Crystal & Symmetry & System & Theory & Remark & Result & expt. \\
\hline
frankdicksonite (BaF₂) & - & - & PBEsol+D3 & - & computed energy band gap 6.89 eV & band gap 10.6 eV \\
NbAs & P6₃/mmc, No. 194 & - & PBEsol & - & bulk modulus B0 163 GPa & NbAs (tetragonal, I41md): bulk modulus 179.6 GPa (powder, 300 K, high-pressure XRD) \\
WC-type TaC & - & - & PET-OMAD-S (machine-learned potential) & without LO-TO splitting & ω_max(Γ) 480 cm-1 & - \\
VRuSi & F-43m, No. 216 & - & LDA & - & elastic constant C44 48.23 GPa; isotropic Poisson ratio (VRH) 0.409; longitudinal sound speed in the polycrystalline material 6.228 km s⁻¹; polycrystalline transverse sound velocity 2.438 km s⁻¹; Debye characteristic temperature from elastic data 335.4 K & - \\
t-LaVO₄ & - & - & PBEsol & - & elastic constant C44 34.36 GPa; Γ-point frequency of the computational cell's topmost phonon branch 869.3 cm-1; isotropic Poisson ratio (VRH) 0.364; longitudinal sound speed in the polycrystalline material 5.882 km s⁻¹; polycrystalline transverse sound velocity 2.721 km s⁻¹; Debye characteristic temperature from elastic data 370.6 K & - \\
hexagonal CdTe & - & - & PBE & - & computed Eg (direct) 0.643 eV & CdTe (P63mc): band gap 1.47 eV (film, UV-Vis absorption) \\
perovskite KZnF₃ & Pm-3m, No. 221 & - & PET-OMAD-S (machine-learned potential) & - & G_Hill 36.27 GPa; Young's modulus (Voigt–Reuss–Hill average) 94.01 GPa; elastic constant C11 134.1 GPa; elastic constant C12 48.13 GPa; elastic constant C44 32.36 GPa; isotropic Poisson ratio (VRH) 0.296 & shear modulus 39.2 GPa (cubic perovskite, 295 K, Hill average of measured single-crystal elastic constants, ultrasonic pulse), C11 134.5 GPa, C12 52.7 GPa, C44 38.1 GPa, Poisson's ratio 0.289 (perovskite, 295 K, Hill average of measured single-crystal constants, ultrasonic pulse) \\
Al2PSb & P-4m2 & -1% uniaxial strain along [100] & PBEsol & - & computed Eg (direct) 0.488 eV & - \\
wurtzite MgSe & - & at 6 GPa & PBE & - & atomic volume 24.6 Å³ per atom & - \\
TaWMoIr & F-43m, No. 216 & - & PBEsol & - & elastic constant C44 129.1 GPa; isotropic Poisson ratio (VRH) 0.361; longitudinal sound speed in the polycrystalline material 4.888 km s⁻¹; polycrystalline transverse sound velocity 2.279 km s⁻¹; Debye characteristic temperature from elastic data 305.6 K & - \\
HfNbC₂ & P4/mmm, No. 123 & - & PBEsol & - & density of states within about 0.2 eV of the Fermi energy 0.298 states/eV per atom; avg. Fermi velocity vF 7.073 10⁵ m/s; G_Hill 206.2 GPa; Young's modulus (Voigt–Reuss–Hill average) 498.2 GPa; elastic constant C11 544.3 GPa; elastic constant C12 188.6 GPa & - \\
L10 PdPt & P4/mmm & - & SevenNet-l3i5 (machine-learned potential) & - & mixing enthalpy (reference states: Pd and Pt, both in space group Fm-3m) -39.91 meV atom⁻¹ & - \\
LiYSe₂ & R-3m, No. 166 & - & r²SCAN+rVV10 & - & electron effective mass m* 0.43 mₑ & - \\
cubic ReO3 & Pm-3m & -1% biaxial strain in the (111) plane & LDA & - & avg. Fermi velocity vF 9.048 10⁵ m/s; Drude plasma energy ħω_p averaged over directions 5.955 eV; in-plane Drude plasma frequency 5.929 eV; c-axis Drude plasma frequency 6.005 eV; ρ0λ averaged over transport directions 12.74 10⁻¹⁶ Ω m²; product of resistivity and electron mean free path in the ab plane 12.78 10⁻¹⁶ Ω m² & ReO3 (Pm-3m): plasma energy 5.5 eV (by Drude analysis of optical data, on a bulk sample); unstrained ReO3 (Pm-3m): plasma energy 5.5 eV \\
LiMgPdSn & F-43m, No. 216 & - & optB88-vdW & - & formation energy per atom -0.59 eV per atom & - \\
K2PdF4 & P4/mmm & - & PBE0@PBE & - & computed energy band gap 3.98 eV & - \\
cubic GaP & - & at 2 GPa & PBE+D3 & doubtful & atomic volume 20.0 Å³ per atom & GaP (F-43m) at ambient pressure: volume 20.24 Å³/atom (diffraction) \\
hexagonal NbB₂ & - & - & r2SCAN & without LO-TO splitting & ω_max(Γ) 797 cm-1 & - \\
ZnO & F-43m & +2% uniaxial strain along [001] & GW (G0W0 from PBE) & - & computed Eg (direct) 1.776 eV & unstrained ZnO (zinc blende, F-43m): band gap 3.27 eV \\
TiIr₃ & I4/mmm, No. 139 & - & PBEsol & - & bulk modulus B0 321 GPa & - \\
TiAgAl₂ & P4/mmm, No. 123 & - & PBEsol & - & atomic volume 15.7 Å³ per atom & - \\
AlB2-type MgB₂ & - & under biaxial strain of -1.6% in the (11-20) plane & r2SCAN & without LO-TO splitting & ω_max(Γ) 725 cm-1 & - \\
Nb₂MoRu & P4/mmm, No. 123 & - & PBEsol & without LO-TO splitting & ω_max(Γ) 262 cm-1 & - \\
tetragonal SrC₂ & - & -1% [110] uniaxial strain & CHGNet 0.3.0 (machine-learned potential) & - & strain energy Es 0.441 meV atom⁻¹; uniaxial stress σ (positive in tension) -0.781 GPa & - \\
rock-salt CaSe & Fm-3m & +2.4% biaxial strain in the (001) plane, other dimensions held & PBE+D3 & - & strain energy Es 11.04 meV atom⁻¹; average in-plane stress (σxx + σyy)/2 (tensile > 0) 2.717 GPa & - \\
RbN₃ & R-3m, No. 166 & - & PBEsol & - & electron effective mass m* 0.97 mₑ & - \\
Li2PtGa & F-43m & - & PBEsol & - & atomic volume 13.4 Å³ per atom & volume 13.97 Å³/atom (diffraction) \\
ZrTaNb2N4 & P-6m2 & - & PBEsol & - & computed energy band gap 0.00 eV & - \\
AuCuSn2 & P-3m1 & - & revPBE & - & bulk modulus B0 70 GPa & - \\
CsCl-type YCu & - & - & PBEsol & without LO-TO splitting & ω_max(Γ) 146 cm-1 & - \\
zinc blende BP & F-43m, No. 216 & - & revPBE & - & computed Eg (direct) 3.396 eV & BP (F-43m): smallest direct gap 4.25 eV (film, photo- and electroreflectance) \\
NbMoGe4 & P4/mmm & - & WC & - & computed energy band gap 0.00 eV & - \\